{"formula": "HfZr2S6", "sg": "R-3, no. 148", "xc": "PET-OMat-S+D3(BJ) (machine-learned potential)", "ΔE_f [eV atom⁻¹]": -1.7}
{"formula": "ZrTaSi", "sg": "I4/mmm, no. 139", "xc": "optB88-vdW", "lowest optical-branch frequency at the BZ center (negative for an imaginary mode) [cm⁻¹]": 130.2}
{"formula": "Zr2RuZn2", "sg": "I4/mmm, no. 139", "xc": "PBEsol", "elastic modulus C33 [GPa]": 183.5, "elastic modulus C44 [GPa]": 16.02, "Drude plasma energy ħω_p averaged over directions [eV]": 3.025, "bare in-plane plasma frequency ω_p,ab [eV]": 3.269, "bare c-axis plasma frequency ω_p,c [eV]": 2.463, "directionally averaged resistivity–mean free path product [10⁻¹⁶ Ω m²]": 18.57}
{"formula": "Ga5SbAs4", "sg": "I-4", "xc": "PBEsol", "lowest optical-branch frequency at the BZ center (negative for an imaginary mode) [cm⁻¹]": 78.00}
{"formula": "SrBaBr2", "sg": "R-3m", "case": "on the lattice of SrCaBr2", "xc": "LDA", "lowest optical-branch frequency at the BZ center (negative for an imaginary mode) [cm⁻¹]": -38.33}
{"formula": "ordered Ta0.75Nb0.25CoGe", "sg": "P-43m, no. 215", "case": "uniaxial [110] strain of +0.5%", "xc": "r2SCAN+rVV10", "average volume per atom [Å3/atom]": 15}
{"formula": "Au3Zn", "sg": "I4/mmm, no. 139", "xc": "PET-OMAD-S (machine-learned potential)", "average volume per atom [Å3/atom]": 16, "measured": "Au3Zn (Cmce): volume = 16.26 Å³/atom (diffraction)"}
{"formula": "MgCd2Zn3Se6", "sg": "Pmm2, no. 25", "xc": "PBEsol", "remark": "doubtful", "one-third of the trace of the high-frequency dielectric tensor": 7.069, "κ_l,avg (300 K) [W/(m·K)]": 5.300, "orientation-averaged phonon thermal conductivity at room temperature for isotopically pure material [W/(m·K)]": 5.435, "long-wavelength refractive index n_∞ averaged over polarisation directions": 2.659}
{"formula": "Mg2Cd4ZnS7", "sg": "R3m", "xc": "HSE12s", "computed smallest direct gap [eV]": 2.643}
{"formula": "Zr8CuAgGa2", "sg": "P422", "xc": "PBEsol", "ΔE_f [eV atom⁻¹]": -0.3}
{"formula": "Sc2GaAl3P6", "sg": "P31m", "xc": "LDA", "ΔE_f [eV atom⁻¹]": -0.6}
{"formula": "AgGaI4", "sg": "I-4, no. 82", "xc": "SOGGA", "remark": "doubtful", "effective mass of electrons [mₑ]": 0.41}